Computed values

Calculations on KYTe₂ (potassium yttrium telluride) (space group R3̄m) with r²SCANh yield a volume of 35.6 Å3/atom.
Calculations on Nb₄Ta₄Ag₇LiO₂₄ (space group I4mm) with HSE06 hybrid DFT yield a magnetization M of 0.00 μB/atom.
With G0W0 with the Bethe-Salpeter equation (from r²SCAN), we obtain for ScSbO₃ (space group Pmmn) a lowest direct excitonic transition energy from G₀W₀ and the Bethe–Salpeter equation of 3.62 eV and a calculated electron–hole binding energy counted in the optical gap E_opt of 0.51 eV.
With DD-r²SCANH with spin-orbit coupling, we obtain for PtIn₆Ga₂O₈ (platinum indium gallium oxide) (space group Fm3̄m) a calculated band gap Eg of 1.74 eV.
With r2SCAN meta-GGA, we obtain for the (2 2 1) facet of Nb₃Sb (niobium antimonide) (space group Pm3̄n) a surface formation energy of 2.15 J/m2.
With r²SCAN, against HSE06's band edges, we obtain for nickel on the germanium site (Ni_Ge) in ZnCdGe₂P₄ (space group I4̄) a donor ionisation energy (EC − ED) of 1.54 eV, an EA − EV of 0.74 eV and a trap depth of the deepest defect level, relative to the nearest band edge of 0.74 eV.
With r²SCAN+rVV10, we obtain for the (1 2 3̄) facet of Li₄Zr₃O₈ (lithium zirconium oxide) (space group P2/c) (remark: about 0.5 eV more on a face of like energy) a CBM depth below vacuum (semi-local functional) of 1.86 eV and an IE (semilocal DFT) of 6.21 eV.
Calculations on Fe3Co (space group P63/mmc) with r2SCAN meta-GGA yield a volume of 11.7 Å3/atom.
Calculations on the (010) surface of Er3InSe2 (space group Immm) with the study of adsorption in HSE06+D4 (starting from r²SCAN's structures) yield an energy change on hydrogen adsorption using the HSE06 hybrid functional with Grimme's D4 dispersion of -0.45 eV.
Calculations on Mo₈PaTbNa₈O₃₂ (space group I4̄) with r2SCAN meta-GGA yield a volume of 14.9 Å3/atom.
Calculations on AlTaO4 (space group Pbcn) with HSE06 hybrid DFT yield a min[E_CB2(k) − E_CB1(k)] for k near the CBM (HSE06, up to 5 eV) of 0.00 eV.
Calculations on ScVO₄ (scandium orthovanadate) (space group Cmcm) with HSE06 hybrid DFT yield a calculated min. direct gap of 4.64 eV. When ScVO4 (I41/amd) is measured, the optical gap is 3.49 eV (77 K, lowest band of the luminescence excitation spectrum).
With r2SCAN meta-GGA, we obtain for the (1 1 0) facet of B19 PdTi (space group Pmma) a WF of 3.98 eV.
With r²SCAN+rVV10, we obtain for Fe₂VSe₃ (iron vanadium selenide) (space group P2₁/m) a volume of 20.2 Å3/atom.
Calculations on Mn₆BP (space group C2) with r2SCAN meta-GGA yield a heat of formation of -0.26 eV per atom.
With HSE06, as a correction to r²SCAN+rVV10, we obtain for the (0 1 0) facet of ScInTe₃ (scandium indium telluride) (space group Cmc2₁) an ionization energy of the lowest-energy surface (HSE06) of 5.32 eV and an electron affinity (EA) from the HSE06 hybrid functional of 4.31 eV.
With r2SCAN meta-GGA, we obtain for the (112̄0) facet of Hf-V-Co compound Hf₂V₃Co (space group R3̄m) (NSP calculation) a surface formation energy of 2.65 J/m2.
Calculations on the (2 2 1) facet of ordered Nb₃In₀.₅Al₀.₅ (space group Pm3̄) with r2SCAN meta-GGA yield a WF of 3.93 eV.
Calculations on the (001) surface of Ho2MgSi2 (space group P4/mbm) (slab: large) with RPBE yield a ΔE_CH₃* (RPBE) of -0.11 eV.
With r2SCAN meta-GGA, we obtain for the Hf-Ti-Al compound HfTiAl (space group P3̄m1) a largest site-resolved magnetic moment of 1.29 μ_B, a volume magnetization μ0M of 0.17 T, an unsigned degree of spin polarisation at EF of 4 % and a lowest energy among non-FM spin configurations, referenced to FM of 33 meV per magnetic atom.
With HSEsol, we obtain for LuIn3Al8Sb12 (space group P1) a magnetization M of 0.00 μB/atom.
With r²SCAN+rVV10, against HSE06's band edges, we obtain for silicon on the selenium site (Si_Se) in ordered Mg₀.₅Zn₀.₅Se (space group Pmn2₁) a donor ionisation energy (EC − ED) of 2.03 eV.
With r2SCAN meta-GGA, we obtain for Dy₃₀O₄₅S (space group P1̄) (NSP calculation) a heat of formation of -3.80 eV per atom.
With r2SCAN meta-GGA, we obtain for the (001) surface of LaFe2Si2 (space group I4/mmm) a F adsorption energy (r2SCAN) of -2.258 eV.